{"compound": "Cs2SnI6", "space_group": "Fm-3m", "method": "PBE0", "remark": "without LO-TO splitting", "highest zone-center phonon frequency [cm-1]": 163}
{"compound": "K3GdF6", "space_group": "P2_1/c", "method": "revPBE+D3", "remark": "without LO-TO splitting", "highest zone-center phonon frequency [cm-1]": 439}
{"compound": "CaWO4", "space_group": "I4_1/a", "method": "PBEsol, harmonic, on the crystal relaxed again in that", "remark": "without LO-TO splitting", "highest zone-center phonon frequency [cm-1]": 906, "experimental value": "highest zone-centre phonon 912 cm⁻¹ (scheelite, single crystal, Raman, Ag mode)"}
{"compound": "magnetite (Fe3O4)", "method": "r²SCAN", "remark": "without LO-TO splitting", "highest zone-center phonon frequency [cm-1]": 661, "experimental value": "highest zone-centre phonon 668 cm⁻¹ (cubic inverse spinel, single crystal, Raman spectroscopy)"}
{"compound": "rutile MgF2", "method": "revTPSS", "remark": "without LO-TO splitting", "highest zone-center phonon frequency [cm-1]": 501, "experimental value": "highest zone-centre phonon 511.2 cm⁻¹ (rutile, single crystal, 300 K, Raman spectroscopy)"}
{"compound": "wakefieldite-(Nd) (NdVO4)", "method": "PBE0", "remark": "without LO-TO splitting", "highest zone-center phonon frequency [cm-1]": 924, "experimental value": "highest zone-centre phonon 871 cm⁻¹ (zircon, single crystal, 298 K, A1g, highest Raman-active mode)"}
{"compound": "α-MoO3", "method": "optB86b-vdW", "remark": "without LO-TO splitting", "highest zone-center phonon frequency [cm-1]": 1019, "experimental value": "highest zone-centre phonon 1004 cm⁻¹ (298 K, b_u Mo-O1 stretch, infrared spectroscopy)"}
{"compound": "K2CrO4", "space_group": "Pnma", "method": "vdW-DF-cx", "remark": "without LO-TO splitting", "highest zone-center phonon frequency [cm-1]": 953}
{"compound": "SrFe2As2", "space_group": "I4/mmm", "method": "PBE+U", "remark": "without LO-TO splitting", "highest zone-center phonon frequency [cm-1]": 242, "experimental value": "highest zone-centre phonon 264 cm⁻¹ (tetragonal ThCr2Si2 type, 300 K, polarized Raman scattering)"}
{"compound": "cubic PbF2", "method": "LAK", "remark": "without LO-TO splitting", "highest zone-center phonon frequency [cm-1]": 247, "experimental value": "highest zone-centre phonon 257 cm⁻¹ (300 K, Raman scattering)"}
{"compound": "spinel LiTi2O4", "method": "optB88-vdW", "remark": "without LO-TO splitting", "highest zone-center phonon frequency [cm-1]": 623, "experimental value": "LiTi2O4 (Fd-3m): highest zone-centre phonon 625.4 cm⁻¹ (film, 294 K, polarised Raman scattering)"}
{"compound": "Na2Ti3O7", "space_group": "P2_1/m", "method": "optB88-vdW", "remark": "without LO-TO splitting", "highest zone-center phonon frequency [cm-1]": 883}
{"compound": "orthorhombic TbMnO3", "method": "r2SCANh", "remark": "without LO-TO splitting", "highest zone-center phonon frequency [cm-1]": 667, "experimental value": "highest zone-centre phonon 612.2 cm⁻¹ (powder, polarized micro-Raman at room temperature)"}
{"compound": "MgFe2O4", "space_group": "Imma", "method": "revPBE+D3", "remark": "D3 may have made this false; without LO-TO splitting", "highest zone-center phonon frequency [cm-1]": 629}
{"compound": "rock-salt LiF", "method": "BEEF-vdW", "remark": "without LO-TO splitting", "highest zone-center phonon frequency [cm-1]": 262, "experimental value": "highest zone-centre phonon 305.2 cm⁻¹"}
{"compound": "ilmenite NiTiO3", "space_group": "R-3", "method": "HSE06+D3", "remark": "D3 may have made this false; without LO-TO splitting", "highest zone-center phonon frequency [cm-1]": 738, "experimental value": "highest zone-centre phonon 705 cm⁻¹ (powder, Raman spectroscopy)"}